Crystal; Space group; Case; Method; Remark; Result; expt.
monoclinic K2FeCrV2O9; P21/m; -; r²SCAN; -; volume per atom 17.7 Å3/atom; -
hexagonal Ga5C; P-6m2; -; r²SCAN; -; volume per atom 17.5 Å3/atom; -
orthorhombic ZnAuF3; Pmma; -; r²SCAN; -; total magnetic moment per atom 0.00 μ_B/atom; -
orthorhombic BiIr2O7; Pbcn; -; r²SCAN+rVV10; -; total magnetic moment per atom 0.00 μ_B/atom; -
monoclinic Sc2I2Br; C2/m; -; r²SCAN+D4; -; formation energy from the elements -1.32 eV/atom; -
YScMnNiIr; Pmn21; -; r²SCAN; -; volume per atom 18.2 Å3/atom; -
tetragonal BaNi2TiO6; I4/mcm; -; r²SCAN+U; the magnetic order is undecided; "maximum local magnetic moment 1.11 μB; μ_0M 0.18 T; Fermi-level spin polarization magnitude 29 %; min(E_non-FM) − E_FM 2 meV per magnetic atom"; -
trigonal NaLi3Bi2; P-3m1; -; optB86b-vdW; -; "crystallographic density D_x 5.09 g/cm3; formation energy with respect to competing phases 136 meV per atom; total DOS at the Fermi energy 0.24 per eV per atom"; -
orthorhombic Zr4O; Cmce; -; r²SCAN; -; formation energy from the elements -1.21 eV/atom; -
rhombohedral ZrTiMn3Ni; R3m; -; r²SCAN; -; "maximum local magnetic moment 3.21 μB; μ_0M 0.91 T; Fermi-level spin polarization magnitude 21 %"; -
orthorhombic Ge2WO5; Immm; -; r²SCAN; -; total magnetic moment per atom 0.00 μ_B/atom; -
orthorhombic SrInRuO5; Fddd; -; r²SCAN; -; formation energy from the elements -1.89 eV/atom; -
monoclinic CaFeIn; P2/m; -; r²SCAN; the magnetic order is undecided; total magnetic moment per atom 0.88 μ_B/atom; -
orthorhombic MoSe4; Cccm; -; r²SCAN+rVV10; -; "crystallographic density D_x 5.85 g/cm3; formation energy with respect to competing phases 186 meV per atom; cohesion energy 3.63 eV/atom; total DOS at the Fermi energy 0.45 per eV per atom"; -
Zn3As2; P42/nmc; -; r²SCAN+rVV10; -; volume per atom 19.8 Å3/atom; Zn3As2 (Pn-3m): volume = 19.61 Å³/atom (diffraction)
orthorhombic HBO2; P212121; -; HSE06; -; theoretical minimum direct band gap 8.96 eV; -
cubic MnAs; P213; no spin; r²SCAN; -; "crystallographic density D_x 8.32 g/cm3; cohesion energy 2.88 eV/atom"; MnAs (phase not stated): density = 6.18 g/cm³ (hexagonal)
monoclinic ZrW2O7; Pc; -; r²SCAN+rVV10; -; theoretical band gap 0.00 eV; -
orthorhombic MnCo2B4; Immm; double counting: fixed, kelvin: 600; r²SCAN+DMFT at 600 K with a fixed double counting, paramagnetic; -; "E_g (DMFT, paramagnetic) 0.0 eV; largest long-lived local moment of the paramagnet along a single axis from dynamical mean-field theory 1.24 μB; largest instantaneous local magnetic moment along one axis from DMFT 2.19 μB"; -
rhombohedral WMoFe2; R3m; -; r²SCAN; -; B_0 211 GPa; -
tetragonal LiVO2; I41/amd; -; r²SCAN+U; -; B_0 132 GPa; -
tetragonal CrCoAl2; P4/mmm; -; r²SCAN; -; formation energy from the elements -0.35 eV/atom; -
trigonal ZnNiFeScO5; P3m1; -; r²SCAN+U; -; "crystallographic density D_x 5.09 g/cm3; formation energy with respect to competing phases 98 meV per atom"; -
tetragonal ZrSi6; I41/amd; -; r²SCAN; -; total magnetic moment per atom 0.00 μ_B/atom; -